Calculated properties

orthorhombic MoSeS in #62 was studied in harmonic phonons in HSE06+D3 (as a correction to r2SCAN+rVV10's) (remark: relaxed again to a volume 9% smaller than its try's), where its lowest optical phonon at Γ (negative if imaginary) by HSE06 equals 37 cm⁻¹, its highest phonon at Γ without the LO shift by HSE06 equals 467 cm⁻¹, its lowest phonon among the waves that double the cell (negative if imaginary) by HSE06 equals 25 cm⁻¹, its most imaginary phonon (negative, or 0 if there is none) by HSE06 equals 0 cm⁻¹, its top of the phonon spectrum by HSE06 equals 467 cm⁻¹ and its mean phonon frequency by HSE06 equals 267 cm⁻¹. Experiment gives MoSeS (Janus 2H-type monolayer, P3m1) a highest zone-centre phonon of 444 cm⁻¹ (monolayer, 10 K, Raman).